DFT results

HSE run on Y2Mo4O15 (P21/c) finished: calculated electronic band gap = 5.0 eV [experimental value: band gap 3.5 eV (monoclinic, powder, UV-vis diffuse reflectance)]
B3LYP run on alpha-MnS (Fm-3m), on the r2SCAN structure finished: calculated electronic band gap = 3.0 eV
GLLB-SC run on cubic SrF2 (Fm-3m, no. 225), based on the r2SCAN crystal structure finished: calculated electronic band gap = 12.9 eV
CAM-B3LYP run on cubic perovskite CsCaCl3 (Pm-3m, no. 221), lattice parameters and atomic positions from r2SCAN+rVV10 finished: calculated electronic band gap = 9.8 eV